{"compound": "SiH", "space_group": "#164", "system": "nanosheet, 1 layer", "method": "r²SCAN", "ionization energy [eV]": 5.27}
{"compound": "titania", "space_group": "#62", "system": "(001) surface, 4.5 Å film", "method": "PBE", "ionization energy [eV]": 6.39, "lab value": "TiO2 (P42/mnm): ionisation energy = 7.36 eV (single crystal, (001) face, photoelectron spectroscopy)"}